formula & symmetry & system & expt. & functional & remark & volume [Å³/atom] \\
\hline
PtSnS₂Te₂ & P3m1, trigonal & +1% equibiaxial strain in (0001) & - & rVV10 & doubtful: it relaxed to a cell whose proportions differ from the given one's by over 8% & 25.7 \\
CuSnSb & Pmn21 & - & - & r2SCAN+rVV10 & - & 22.4 \\
ZnLiPdCa & R3m, rhombohedral & - & - & vdW-DF & - & 21.3 \\
Ge₅Si₂C & Cmm2, orthorhombic & - & - & PET-OMat-S (machine-learned potential) & - & 19.4 \\
In₃Al₃Ru₄Mn₂ & I4/mmm, tetragonal & - & - & PBEsol & doubtful: two programs disagree under PBEsol & 14.9 \\
Al3B3As4Sb2 & P3m1 & - & - & AM05 & - & 19.8 \\
Na₃H₂F & I4/mmm, tetragonal & - & - & vdW-DF2 & - & 13.4 \\
GaHf₂C & R-3m, rhombohedral & +0.75% uniaxial strain parallel to [11-20] & - & HSE06 & - & 16.3 \\
HP3-silicon disulfide & - & -1.6% equibiaxial strain in (001) & unstrained SiS2 (I-42d): volume = 21.34 Å³/atom (diffraction) & r2SCAN & - & 21.9 \\
NbWGeSi₃ & Cm, monoclinic & - & - & r2SCAN & - & 14.4 \\
lithium oxide (Li₂O) & Fm-3m, cubic & +2.4% uniaxial strain parallel to [110] & unstrained Li2O (Fm-3m): volume = 8.23 Å³/atom (diffraction) & PET-OMAD-S (machine-learned potential) & - & 8.1 \\
LuHfB₄ & Pmmm, orthorhombic & - & - & PBEsol & - & 10.3 \\